Calculated properties

According to WC, zincblende CdSe [F-43m, No. 216] has an average volume per atom of 28.4 Å^3/atom. Experiment gives CdSe (P63mc) a volume of 28.05 Å³/atom (diffraction).
At the WC level, the (110) c-BN surface (5.1 Å slab) (remark: doubtful: it includes the strain energy of another functional's geometry) shows a surface energy σ of 3.05 J m⁻².
According to LDA, a freestanding sheet of SnGeSeTe [Pmc2_1, No. 26] (3L) has a calculated E_gap of 0.64 eV.
According to PET-MAD-S 1.6 (machine-learned potential), YSc2GaAlN5 [Cm, No. 8] has a vt (polycrystal) of 4.488 km s⁻¹ and a Debye temperature from elastic constants of 664.7 K.